crystal & symmetry & system & method & calculated energy band gap [eV] & lab value \\
\hline
YPd$_{2}$Sn & - & slab cut parallel to the (110) plane, approx. thickness 7 Å, Rh instead of the outermost Pd & TASK & 0.0 & - \\
trigonal MgCd$_{2}$HgTe$_{4}$ & P3m1, no. 156 & (11-20) slab, 11.5 Å thick film & HSE06 & 2.0 & - \\
trigonal MnTe$_{2}$ (manganese ditelluride) & P-3m1, no. 164 & free-standing 2D crystal, 2-layer stack & r2SCAN+rVV10 & 0.0 & - \\
PbCdOCl2 & P21/c & (010) surface, 6.0 Å film & HSEsol & 4.6 & - \\
cubic Mg$_{2}$NbIr & F-43m, no. 216 & (110) slab, 4.5 Å thick film & HSE06 & 0.0 & - \\
CaSnO3 & Pnma & (100) surface, 8.5 Å film & HSE06 & 3.2 & bulk CaSnO3 (orthorhombic perovskite, Pnma): band gap 4.4 eV \\
AlPSiS & P3m1 & sheet, 1 layer & r2SCAN+D3(BJ)-ATM & 2.2 & - \\
Ba2CaTaO6 & C2/m & - & HISS & 0.0 & - \\
Pt2AuZn6 & C2/m & (100) surface, 8.1 Å film & PBEsol & 0.0 & - \\
hexagonal TaNiSi & P-62m, no. 189 & (10-10) slab, 21.2 Å thick film & BEEF-vdW & 0.0 & - \\
monoclinic MgGa$_{5}$ & C2/m, no. 12 & (110) slab, 11.0 Å thick film & BEEF-vdW & 0.0 & - \\
tetragonal SrInP & P4/nmm, no. 129 & - & TM & 0.0 & - \\
monoclinic ZrSn$_{4}$S$_{10}$ & C2/m, no. 12 & free-standing 2D crystal, 1L & r2SCAN+D3(BJ) & 1.3 & - \\
rhombohedral GeSe (germanium selenide) & R-3m, no. 166 & free-standing 2D crystal, 3-layer stack & MVS & 0.5 & GeSe (Pnma): band gap 1.26 eV (nanostructure, 4 layers, diffuse reflectance) \\
monoclinic HfNbNiSi$_{2}$ & C2/m, no. 12 & (010) slab, 3.8 Å thick film & HSE06 & 0.0 & - \\
trigonal BeTlSbCl$_{6}$ & P3, no. 143 & - & LDA & 3.4 & - \\
tetragonal TiVMoCo & P4mm, no. 99 & (110) slab, 10.6 Å thick film & optB86b-vdW & 0.0 & - \\
monoclinic Hf$_{2}$Mo$_{3}$Ge$_{4}$ & P2$_{1}$/c, no. 14 & - & HSE06 & 0.0 & - \\
Zr2Ti2N3 & C2/m & (110) surface, 9.0 Å film & HSE12 & 0.0 & - \\
SrSnF6 & Fm-3m & (001) surface, 17.5 Å film & PBEsol+D3(BJ) & 4.7 & - \\
monoclinic Al$_{3}$B$_{2}$P$_{4}$As & Cm, no. 8 & (010) slab, 7.1 Å thick film & HISS+SOC & 1.9 & - \\
rhombohedral La$_{2}$PtAl & R3m, no. 160 & - & r2SCAN+rVV10 & 0.0 & - \\
monoclinic SbS$_{2}$ & C2/m, no. 12 & free-standing 2D crystal, 1L & rVV10 & 1.3 & - \\
ZrTaIr2 & P4/mmm & - & HSE06 & 0.0 & - \\
MnCoPtGa & F-43m & (110) surface, 8.4 Å film & HSEsol & 0.0 & - \\
Al2BP3 & Imm2 & - & HSE12s & 1.5 & - \\
orthorhombic NiV$_{2}$O$_{6}$ (nickel metavanadate) & Amm2, no. 38 & (010) slab, 5.3 Å thick film & HSE06 & 3.8 & - \\
TiSn4S8Se2 & C2/m & - & HSE06+D3(BJ) & 0.9 & - \\
Sr5O4 & I4/m & (001) surface, 10.4 Å film & PBEsol & 0.3 & - \\
Mg$_{3}$Y$_{3}$Zn$_{2}$Al & - & slab cut parallel to the (10-10) plane, film thickness ~13 Å, plane indexed on the ordered lattice, La replacing the outermost Y atoms & r2SCAN & 0.0 & - \\
Ti2Al3 & P4/m & (110) surface, 8.9 Å film & r2SCAN & 0.0 & - \\
orthorhombic Ag$_{2}$ClF$_{2}$ & Fddd, no. 70 & (001) slab, 7.1 Å thick film & HSE06 & 0.0 & - \\